compound	symmetry	system	experiment	functional	remark	result
triclinic Ni6Ba5O12	P1	-	-	r2SCAN+U	the magnetic order is undecided	net moment 0.00 μB per atom
cubic Sn2Al3LaO8	Pn-3m	element: O	-	HSE06, with a core hole and no reference	-	mean O 1s binding energy with a core hole in HSE06 527.50 eV
triclinic Ag4Ca3I10	P-1	-	-	r2SCAN with the gap of HSE06, with independent particles	-	film's extinction coefficient k at 193 nm 1.14; film's refractive index n at 193 nm 2.13
orthorhombic PtNiCoSi6	Imm2	spin-orbit: if heavy	-	Ziman's formula (on r2SCAN's electron-phonon coupling, with PBEsol's spin-orbit correction)	-	rise of the phonon-limited resistivity with temperature at 300 K in r2SCAN, with any correction for spin-orbit coupling 0.408 % per K
orthorhombic Pt2Ta	Cmcm	-	volume = 15.90 Å³/atom (diffraction)	revTPSS	-	volume 15.8 Å³ per atom
orthorhombic PdCa3P2	Pnma	-	-	r²SCAN	-	volume 22.6 Å³ per atom
Ba3TeO6	P-1	-	-	r²SCAN	-	energy of formation -2.49 eV per atom
monoclinic W2AlLiSi3N8	Cm	temperature: 300	-	r²SCAN	-	lattice thermal conductivity along c at 300 K by the Boltzmann equation in r2SCAN 137.14 W/(m K)
SrSn2As2	R-3m	-	-	r²SCAN	-	energy of formation -0.63 eV per atom
monoclinic bismuth iodate sulfate	P21/c	-	-	r2SCAN+rVV10	-	energy of formation -1.13 eV per atom
monoclinic CrAc2O6	C2/c	temperature: 600	-	Boltzmann equation in r2SCAN+U	-	mean width of the phonons, as a share of their frequency, at 600 K by the Boltzmann equation in r2SCAN+U 10.17 %
rhombohedral UMnPb2O6	R3	-	-	r2SCAN+U	-	energy of formation -2.31 eV per atom
monoclinic Al3GaS6(10-1) surface	Pc	-	-	r²SCAN	-	surface energy 0.58 J/m²
monoclinic GeB2As4O11	C2	-	-	HSE06	-	calculated least direct gap 5.45 eV; calculated band gap with spin-orbit coupling 5.32 eV; density 3.33 g/cm³; energy above competing phases 25 meV/atom
MgSi2O5	P-1	-	-	r2SCAN, of the electrons alone, at long wavelengths	-	birefringence 0.017; refractive index 1.514
orthorhombic PtCs2Te2(110) surface	Immm	-	-	r2SCAN+rVV10	-	ionization potential 2.96 eV
orthorhombic ZnNiMg2GeSi	Pmm2	-	-	r²SCAN	-	calculated band gap 0.00 eV
Cd2AuGaTe4	I-4	temperature: 600, bands: hse06, carriers: holes, doping: 19	-	perturbation theory (r2SCAN)	-	electronic permittivity, as AMSET was given it 10.7
CoZn3	I4/mmm	-	-	r²SCAN	-	largest atomic moment 1.29 μB; magnetisation 0.24 T; size of the spin polarisation at Fermi level 52 %; lead of parallel spins over the best other order 10.7 meV per magnetic atom
stannite-type HgCu2SiTe4(001) surface	-	-	-	r²SCAN	may be polar	surface energy 0.78 J/m²
tetragonal Bi2La2SrO2	I4/mmm	-	-	r²SCAN	-	net moment 0.00 μB per atom
tetragonal AlCuAs2	P-421m	-	-	r2SCANh	without LO-TO splitting	top optical phonon 343 cm⁻¹
CrO2	Pnma	-	-	r²SCAN	only rough, in a semimetal	ratio of the second-greatest to the greatest of the three principal plasma energies 0.88
Ti3V2O6	C2/m	wavelength: 633, thickness: 10	-	r²SCAN	-	share of sunlight that a flat surface absorbs 59 %; transmittance of daylight through a film 10 nm thick 33 %; width of the hyperbolic range of photon energy 0.00 eV; contrast of the reflectance between polarisations at 633 nm 13 points; mean absorption of a small sphere in water from 400 to 700 nm 20.2 μm² per μm³; mean absorption of a small sphere in water from 700 to 1350 nm 4.3 μm² per μm³
monoclinic RuAsSe	P21/c	gap: HSE06, wavelength: 365, period: 100, width: 30, height: 150	-	an index that was given by hand	with an index that was given by hand	wire-grid extinction ratio at 365 nm 61.6 dB; wire-grid transmittance at 365 nm 57 %; film's refractive index n at 365 nm 4.06; film's extinction coefficient k at 365 nm 2.55
orthorhombic MnGeO4	Cmmm	temperature: 300	-	Boltzmann equation in r2SCAN	without scattering by spins	mean lattice thermal conductivity at 300 K by the Boltzmann equation in r2SCAN 45.32 W/(m K); lattice thermal conductivity in its worst direction at 300 K by the Boltzmann equation in r2SCAN 31.10 W/(m K); ratio of the best direction's lattice thermal conductivity to the worst's at 300 K by the Boltzmann equation in r2SCAN 2.10
monoclinic GaInSe2Cl2	P21	-	-	r2SCAN with the gap of HSE06, with independent particles	-	film's extinction coefficient k at 193 nm 1.00; film's refractive index n at 193 nm 2.21
trigonal AlGaBe6Ag2O10	P-3m1	-	-	r²SCAN	-	volume 8.6 Å³ per atom
orthorhombic Mg2SeS	Pna21	-	-	HSE06	-	calculated band gap 4.03 eV
orthorhombic Zn2BaSe3	Pmn21	wavelength: 355, thickness: 2000, diameter: 80, bias: 5, gap: HSE06, bands: semilocal, shift: 0.9	-	HSE06, with r2SCAN's spin-orbit correction and a shift set by hand	with an input set by hand	calculated band gap in the photodiode 3.26 eV
rhombohedral magnesium metagermanate	R3c	-	-	G₀W₀@r2SCAN	-	complexity factor of the holes by G0W0 3.8; hole mass by G0W0, in the lightest direction 1.82 mₑ; hole mass by G0W0, in the heaviest direction 3.09 mₑ; assured complexity factor of the holes by G0W0 3.8; assured density-of-states mass of the holes by G0W0 6.08 mₑ
hexagonal Ta3Li2S6	P63/mcm	-	-	r²SCAN	-	density 6.61 g/cm³; energy above competing phases -14 meV/atom; cohesive energy 5.49 eV/atom; states at Fermi level 0.27 per eV per atom